Within PET-OMat-S (machine-learned potential), α-quartz SiO2 (P3221) (-1.5% biaxial strain in the (0001) plane) is found to have an average volume per atom of 13 Å³ per atom. In experiments on unstrained SiO2 (P3221), the volume is 12.56 Å³/atom (diffraction).
YSc3AlN5 (Cm, no. 8) was studied in PET-OMat-S+D3(BJ) (machine-learned potential), where its average volume per atom equals 11 Å³ per atom.